DFT results

- trigonal AsBCaO$_5$ [P3$_1$21], constrained to the CaBPO$_5$ lattice: GGA-PBEsol (remark: doubtful) direction-averaged hole mass m$_h$ (harmonic mean) 1.361 mₑ
- stannite Cu$_2$GeSe$_4$Zn, at a pressure of 2 GPa: GGA-PBEsol volume per atom 20.9 Å^3/atom [experiment: Cu2GeSe4Zn (I-42m) at ambient pressure: volume = 21.73 Å³/atom (diffraction)]
- monoclinic GaInMgO$_6$Zn$_2$ [Pm], (001) in-plane biaxial strain of +1.5%: r²SCAN direction-averaged hole mass m$_h$ (harmonic mean) 1.005 mₑ, E$_{strain}$ 4.813 meV/atom, average in-plane stress (tensile positive) 4.324 GPa
- monoclinic C$_8$H$_{12}$ [C2/c], at a pressure of 4 GPa: HSE06+D3(BJ) calculated lowest direct band-gap energy E$_{dir}$ 7.362 eV, direction-averaged hole mass m$_h$ (harmonic mean) 4.222 mₑ
- tetragonal ErIrSi$_3$ [I4mm]: PET-OMat-S (machine-learned potential) (remark: without LO-TO splitting) highest phonon wavenumber at q = 0 (without LO–TO splitting) 416 cm^-1
- cubic Al$_3$Pu [Pm$\bar{3}$m]: r²SCAN (remark: not the ground state) net spin moment 1.36 Bohr magnetons per atom
- Ag2CuIn2 [C2/m]: GGA-PBEsol volume per atom 18.1 Å^3/atom
- orthorhombic PdTa$_3$ [Cmmm], at a pressure of 8 GPa: GGA-PBEsol density of states N(E) averaged over approximately E$_F$ ± 0.2 eV 0.881 states/eV per atom, average Fermi velocity 4.298 10⁵ m/s, isotropic shear modulus μ (Hill approximation) 74.81 GPa, isotropic Young's modulus in the Voigt–Reuss–Hill (VRH) scheme 203.9 GPa, Poisson's ratio ν$_H$ in the Hill approximation 0.363, isotropic aggregate V$_P$ 4.568 km/s
- trigonal Mo$_3$Se$_2$Te$_4$ [P3m1]: LDA (remark: doubtful: it includes the strain energy of another functional's geometry) E$_{form}$ -0.41 eV/atom
- rhombohedral Ge$_4$S$_3$SnTe$_2$ [R3m], (0001) in-plane biaxial strain of +1.6%: LDA (remark: doubtful: the gap is so narrow that the bands may be inverted) effective mass of electrons 0.11 mₑ
- MgCuZn2O4 [I-42m]: BEEF-vdW density of states N(E) averaged over approximately E$_F$ ± 0.2 eV 0.672 states/eV per atom, DOS spin polarization near E$_F$ -98.29 %, maximum site-projected spin moment 0.553 Bohr magnetons
- Ca2MgCo2 [Immm], on the lattice of Ca2MgRh2: GGA-PBEsol bulk modulus 40 GPa